Simulation summary

When Mn3Co5 (Im-3m) is calculated with PET-OMat-S (machine-learned potential), the G_VRH is 83.85 GPa, the polycrystalline Young's modulus (Hill) is 212.9 GPa, the stiffness matrix element C11 is 231.4 GPa, the stiffness matrix element C12 is 115.6 GPa and the stiffness matrix element C44 is 107.5 GPa.
We ran PET-OMat-S (machine-learned potential) on MoFeB8 (C2/m) and found that its G_VRH is 199.5 GPa, its polycrystalline Young's modulus (Hill) is 475.9 GPa, its νH is 0.193, its longitudinal acoustic velocity (polycrystalline average) is 10.26 km s⁻¹, its transverse sound velocity vt of the polycrystalline aggregate is 6.330 km s⁻¹ and its Debye characteristic temperature from elastic data is 1042 K.
When Na2Se (P63/mmc) is calculated with PBE+D4, the G_VRH is 8.98 GPa, the polycrystalline Young's modulus (Hill) is 24.23 GPa, the stiffness matrix element C11 is 47.15 GPa, the stiffness matrix element C12 is 39.70 GPa and the stiffness matrix element C13 is 13.52 GPa.
We ran PET-OMat-S (machine-learned potential) on YCrAsS (P4/nmm) (remark: doubtful: it relaxed to a cell whose proportions differ from the given one's by over 8%) and found that its G_VRH is 17.98 GPa, its polycrystalline Young's modulus (Hill) is 47.24 GPa, its νH is 0.313, its longitudinal acoustic velocity (polycrystalline average) is 3.674 km s⁻¹, its transverse sound velocity vt of the polycrystalline aggregate is 1.915 km s⁻¹ and its Debye characteristic temperature from elastic data is 231.3 K.
When inverse perovskite Sc3InC is calculated with PBE, the G_VRH is 81.93 GPa, the polycrystalline Young's modulus (Hill) is 192.2 GPa, the stiffness matrix element C11 is 210.7 GPa, the stiffness matrix element C12 is 41.48 GPa, the stiffness matrix element C44 is 80.18 GPa and the νH is 0.173.
When wurtzite GaAs is calculated with r²SCAN+D3(BJ), the G_VRH is 47.04 GPa, the polycrystalline Young's modulus (Hill) is 117.2 GPa, the stiffness matrix element C11 is 146.1 GPa, the stiffness matrix element C12 is 50.19 GPa and the stiffness matrix element C13 is 32.35 GPa. As measured, GaAs (F-43m) has a shear modulus of 46.6 GPa and a Young's modulus of 116 GPa.
When CoAuAl (P3m1) is calculated with SevenNet-0 (machine-learned potential), the G_VRH is 41.43 GPa, the polycrystalline Young's modulus (Hill) is 114.5 GPa, the stiffness matrix element C11 is 230.3 GPa, the stiffness matrix element C12 is 158.4 GPa, the stiffness matrix element C13 is 106.9 GPa and the stiffness matrix element C33 is 247.2 GPa.
When CdO (Fm-3m) is calculated with PBE, the G_VRH is 44.06 GPa, the polycrystalline Young's modulus (Hill) is 118.4 GPa, the νH is 0.344, the longitudinal acoustic velocity (polycrystalline average) is 4.871 km s⁻¹, the transverse sound velocity vt of the polycrystalline aggregate is 2.377 km s⁻¹ and the Debye characteristic temperature from elastic data is 332.5 K. In the lab, it shows a Debye temperature of 255 K (NaCl type, 298 K, diffraction, X-ray Debye-Waller factors).
We ran PET-OMat-S (machine-learned potential) on NaCrMoS4 (P2/m) and found that its G_VRH is 18.63 GPa, its polycrystalline Young's modulus (Hill) is 47.50 GPa, its νH is 0.275, its longitudinal acoustic velocity (polycrystalline average) is 4.140 km s⁻¹, its transverse sound velocity vt of the polycrystalline aggregate is 2.306 km s⁻¹ and its Debye characteristic temperature from elastic data is 280.4 K.
We ran PET-OMat-S (machine-learned potential) on Mo2F5 (C2/c) (remark: not the ground state) and found that its G_VRH is 15.52 GPa, its polycrystalline Young's modulus (Hill) is 38.49 GPa, its ω_max(Γ) of the simulation cell is 565.5 1/cm, its νH is 0.240, its longitudinal acoustic velocity (polycrystalline average) is 3.359 km s⁻¹ and its transverse sound velocity vt of the polycrystalline aggregate is 1.965 km s⁻¹.
When PbMgSeTe (R3m) is calculated with PET-OMat-S (machine-learned potential), the G_VRH is 22.83 GPa, the polycrystalline Young's modulus (Hill) is 58.46 GPa, the stiffness matrix element C11 is 72.81 GPa, the stiffness matrix element C12 is 30.19 GPa, the stiffness matrix element C13 is 30.43 GPa and the stiffness matrix element C33 is 71.39 GPa.
When NaBa4Bi3O (I4/mcm) is calculated with MACE-MPA-0 (machine-learned potential), the G_VRH is 14.73 GPa, the polycrystalline Young's modulus (Hill) is 36.73 GPa, the stiffness matrix element C11 is 40.75 GPa, the stiffness matrix element C12 is 10.01 GPa, the stiffness matrix element C13 is 17.95 GPa and the stiffness matrix element C33 is 47.07 GPa.
When Zn2HfSnO6 (R3) is calculated with SevenNet-l3i5 (machine-learned potential), the G_VRH is 69.80 GPa, the polycrystalline Young's modulus (Hill) is 183.3 GPa, the stiffness matrix element C11 is 282.4 GPa, the stiffness matrix element C12 is 133.2 GPa, the stiffness matrix element C13 is 108.3 GPa and the stiffness matrix element C33 is 221.5 GPa.
When stishovite (SiO2) is calculated with PBE, the G_VRH is 201.6 GPa, the polycrystalline Young's modulus (Hill) is 484.3 GPa, the stiffness matrix element C11 is 391.5 GPa, the stiffness matrix element C12 is 164.4 GPa and the stiffness matrix element C13 is 176.3 GPa. Experiment gives SiO2 (P42/mnm) a shear modulus of 220 GPa (stishovite, 298 K, Voigt-Reuss-Hill average), a Young's modulus of 536.2 GPa (stishovite), a C11 of 453 GPa (stishovite (rutile structure), 298 K), a C12 of 211 GPa (stishovite (rutile structure), 298 K) and a C13 of 203 GPa (stishovite (rutile structure), 298 K).
When RuNiGeSi (Pm) is calculated with SevenNet-0 (machine-learned potential), the G_VRH is 43.03 GPa and the polycrystalline Young's modulus (Hill) is 117.1 GPa.
We ran PET-OMat-S+D3(BJ) (machine-learned potential) on monoclinic InSe and found that its G_VRH is 11.93 GPa, its polycrystalline Young's modulus (Hill) is 31.11 GPa, its energy per atom referenced to the P63/mmc structure is -0.54 meV/atom and its νH is 0.303.
When Li2CoRhO4 (C2/m) is calculated with PET-OMat-S (machine-learned potential), the G_VRH is 63.24 GPa and the polycrystalline Young's modulus (Hill) is 162.5 GPa.
We ran EAM (force field) on Pt and found that its G_VRH is 62.13 GPa, its polycrystalline Young's modulus (Hill) is 173.6 GPa, its stiffness matrix element C11 is 341.8 GPa, its stiffness matrix element C12 is 250.0 GPa, its stiffness matrix element C44 is 76.08 GPa and its νH is 0.397. Experiment gives it a shear modulus of 62 GPa, a Young's modulus of 172 GPa (in tension), a C11 of 347 GPa (cubic, single crystal, 298 K), a C12 of 250.7 GPa (fcc, 298 K), a C44 of 77 GPa (extrapolated to 0 K) and a Poisson's ratio of 0.377 (293 K).
When Ga2InBi3 (P-3m1) is calculated with PET-OMat-S (machine-learned potential), the G_VRH is 8.20 GPa, the polycrystalline Young's modulus (Hill) is 23.09 GPa, the stiffness matrix element C11 is 51.47 GPa, the stiffness matrix element C12 is 42.74 GPa, the stiffness matrix element C13 is 25.20 GPa and the stiffness matrix element C33 is 85.28 GPa.
We ran PET-OMAD-S (machine-learned potential) on Ti3AlN4 (P3m1) and found that its G_VRH is 78.35 GPa, its polycrystalline Young's modulus (Hill) is 208.1 GPa, its stiffness matrix element C11 is 322.2 GPa, its stiffness matrix element C12 is 135.1 GPa, its stiffness matrix element C13 is 159.4 GPa and its stiffness matrix element C33 is 265.9 GPa.
We ran PBE on CaTiO3 (Pm-3m) (same cell size and shape as PbTiO3) and found that its G_VRH is 87.45 GPa, its polycrystalline Young's modulus (Hill) is 214.9 GPa, its stiffness matrix element C11 is 247.7 GPa, its stiffness matrix element C12 is 74.13 GPa and its stiffness matrix element C44 is 87.89 GPa. In the lab, CaTiO3 (perovskite, Pnma) shows a shear modulus of 104 GPa (isotropic aggregate value).
When PdPtNi2 (P4mm) is calculated with EAM (force field), the G_VRH is 57.60 GPa, the polycrystalline Young's modulus (Hill) is 156.9 GPa, the stiffness matrix element C11 is 286.6 GPa, the stiffness matrix element C12 is 131.9 GPa, the stiffness matrix element C13 is 169.1 GPa and the stiffness matrix element C33 is 206.2 GPa.
We ran MEAM (force field) on Mn2Fe2Ni (Fmm2) and found that its G_VRH is 42.10 GPa and its polycrystalline Young's modulus (Hill) is 116.0 GPa.
When Mg2CdZnSe4 (R-3m) is calculated with PBEsol, the G_VRH is 32.38 GPa, the polycrystalline Young's modulus (Hill) is 84.19 GPa, the stiffness matrix element C11 is 114.4 GPa, the stiffness matrix element C12 is 51.40 GPa and the stiffness matrix element C13 is 44.31 GPa.
We ran MACE-MPA-0 (machine-learned potential) on wurtzite GaSb (P63mc) and found that its G_VRH is 26.51 GPa, its polycrystalline Young's modulus (Hill) is 67.50 GPa, its stiffness matrix element C11 is 86.03 GPa, its stiffness matrix element C12 is 35.65 GPa, its stiffness matrix element C13 is 24.96 GPa and its stiffness matrix element C33 is 103.6 GPa. In experiments on GaSb (cubic, F-43m), the Young's modulus is 76 GPa (298 K). In experiments on GaSb (phase not stated), the shear modulus is 34.2 GPa (isotropic average).
We ran SevenNet-l3i5 (machine-learned potential) on Sr2ScTaO6 (Amm2) and found that its G_VRH is 67.15 GPa, its polycrystalline Young's modulus (Hill) is 172.1 GPa, its νH is 0.281, its longitudinal acoustic velocity (polycrystalline average) is 6.055 km s⁻¹, its transverse sound velocity vt of the polycrystalline aggregate is 3.341 km s⁻¹ and its Debye characteristic temperature from elastic data is 463.0 K.
When Cd6ZnSTe6 (Cm) is calculated with Stillinger-Weber (force field), the G_VRH is 21.84 GPa and the polycrystalline Young's modulus (Hill) is 56.61 GPa.
We ran MACE-MPA-0 (machine-learned potential) on BaSrZr2O6 (Pmm2) and found that its G_VRH is 73.69 GPa, its polycrystalline Young's modulus (Hill) is 188.6 GPa, its νH is 0.280, its longitudinal acoustic velocity (polycrystalline average) is 6.604 km s⁻¹, its transverse sound velocity vt of the polycrystalline aggregate is 3.653 km s⁻¹ and its Debye characteristic temperature from elastic data is 489.9 K.
We ran PBEsol on Sc3AlN4 (Cmmm) and found that its G_VRH is 159.8 GPa, its polycrystalline Young's modulus (Hill) is 385.9 GPa, its νH is 0.207, its longitudinal acoustic velocity (polycrystalline average) is 10.04 km s⁻¹, its transverse sound velocity vt of the polycrystalline aggregate is 6.101 km s⁻¹ and its Debye characteristic temperature from elastic data is 915.5 K.
We ran PBE on Mg2CdBiCl3 (P4/mmm) and found that its G_VRH is 21.26 GPa, its polycrystalline Young's modulus (Hill) is 54.15 GPa, its stiffness matrix element C11 is 72.58 GPa, its stiffness matrix element C12 is 18.02 GPa, its stiffness matrix element C13 is 22.80 GPa and its stiffness matrix element C33 is 88.22 GPa.
When In3Al2As3Sb2 (R3m) is calculated with PET-OMat-S (machine-learned potential), the G_VRH is 24.77 GPa, the polycrystalline Young's modulus (Hill) is 63.17 GPa, the νH is 0.275, the Vickers hardness HV from an empirical formula is 3.740 GPa, the longitudinal acoustic velocity (polycrystalline average) is 4.066 km s⁻¹ and the transverse sound velocity vt of the polycrystalline aggregate is 2.264 km s⁻¹.
We ran MACE-MPA-0 (machine-learned potential) on La4Mn3RuSi4 (Pmm2) and found that its G_VRH is 25.30 GPa, its polycrystalline Young's modulus (Hill) is 65.00 GPa, its νH is 0.284, its longitudinal acoustic velocity (polycrystalline average) is 3.711 km s⁻¹, its transverse sound velocity vt of the polycrystalline aggregate is 2.037 km s⁻¹ and its Debye characteristic temperature from elastic data is 244.3 K.